{"formula": "Sr4GeTeI2", "sg": "P2/m, no. 10", "case": "[100] axis strained uniaxially by +1.5%", "xc": "HISS", "V/N [Å³/atom]": 39.2}
{"formula": "LiNbRhIn", "sg": "F-43m, no. 216", "xc": "WC", "V/N [Å³/atom]": 15.5}
{"formula": "SnGe3", "sg": "R3m", "case": "-0.5% biaxial strain in the (0001) plane", "xc": "DFT (PBEsol)", "V/N [Å³/atom]": 25.6}
{"formula": "InGeTe3", "sg": "R-3, no. 148", "xc": "HSE06+D3(BJ)", "V/N [Å³/atom]": 29.5}
{"formula": "Cs2SrSnCl6", "sg": "Fm-3m, no. 225", "xc": "r2SCAN meta-GGA", "V/N [Å³/atom]": 35.7}
{"formula": "InTe (indium(II) telluride)", "sg": "R3m, no. 160", "case": "biaxial ε_∥ = -1.5%, (0001) plane", "xc": "HSE06+D3(BJ)", "V/N [Å³/atom]": 33.0, "experiment": "unstrained InTe (Fm-3m): volume = 29.22 Å³/atom (diffraction)"}
{"formula": "Cs2AgAuTe2", "sg": "P-6m2, no. 187", "case": "[0001] axis strained uniaxially by +0.5%", "xc": "PET-OMat-S+D3(BJ) (machine-learned potential)", "V/N [Å³/atom]": 36.6}
{"formula": "HgSc2Se2Te2", "sg": "C2, no. 5", "case": "biaxial ε_∥ = +3%, (001) plane", "xc": "DFT-LDA", "V/N [Å³/atom]": 31.4}
{"formula": "Ge3Ga3Sb3Se2S", "sg": "P31m", "xc": "r2SCAN+D3(BJ)", "V/N [Å³/atom]": 26.8}
{"formula": "CsKRbBiF6", "sg": "R3, no. 146", "xc": "PBEsol+D3(BJ)", "V/N [Å³/atom]": 20.5}
{"formula": "Sr3PbO4", "sg": "Pm-3m", "xc": "DFT (PBEsol)", "V/N [Å³/atom]": 16.9}
{"formula": "Rh (elemental rhodium)", "sg": "P63/mmc, no. 194", "case": "biaxial ε_∥ = +2%, (0001) plane", "xc": "r2SCAN+SOC", "V/N [Å³/atom]": 14.1, "experiment": "unstrained Rh (Fm-3m): volume = 13.75 Å³/atom (diffraction)"}
{"formula": "BaV2F6", "sg": "P-31m, no. 162", "xc": "r2SCAN meta-GGA", "remark": "not the ground state", "V/N [Å³/atom]": 16.2}
{"formula": "TiIr", "sg": "Pmma", "xc": "r2SCAN meta-GGA", "V/N [Å³/atom]": 15.1, "experiment": "TiIr (P4/mmm): volume = 15.21 Å³/atom (diffraction)"}
{"formula": "SnCd3SSe3", "sg": "R3m, no. 160", "case": "at a pressure of 0.5 GPa", "xc": "SevenNet-l3i5 (machine-learned potential)", "V/N [Å³/atom]": 23.8}
{"formula": "CsVN2", "sg": "Fd-3m, no. 227", "xc": "HSE06 hybrid DFT", "V/N [Å³/atom]": 17.7}
{"formula": "V2MoPd", "sg": "P4/mmm, no. 123", "xc": "PET-MAD-S 1.6 (machine-learned potential)", "V/N [Å³/atom]": 14.3}
{"formula": "YScIn2N4", "sg": "P4/mmm", "xc": "MS-PBEl", "V/N [Å³/atom]": 13.2}
{"formula": "V2Cu2C", "sg": "R-3m, no. 166", "xc": "r2SCAN meta-GGA", "V/N [Å³/atom]": 11.5}
{"formula": "VPd3", "sg": "Pm-3m, no. 221", "case": "[111] axis strained uniaxially by +1.5%", "xc": "PET-OMat-S (machine-learned potential)", "remark": "not the ground state", "V/N [Å³/atom]": 14.9, "experiment": "unstrained VPd3 (I4/mmm): volume = 14.34 Å³/atom (diffraction)"}
{"formula": "Na3Cd2Cl7", "sg": "I4/mmm, no. 139", "xc": "DFT (PBEsol)", "V/N [Å³/atom]": 26.4}
{"formula": "TaPt8", "sg": "I4/mmm, no. 139", "xc": "r2SCAN+SOC", "V/N [Å³/atom]": 15.4}
{"formula": "Nb6PtAg", "sg": "Pm-3, no. 200", "xc": "optB88-vdW", "V/N [Å³/atom]": 17.8}
{"formula": "WMoRu5Ir", "sg": "Amm2, no. 38", "xc": "SevenNet-0 (machine-learned potential)", "V/N [Å³/atom]": 14.4}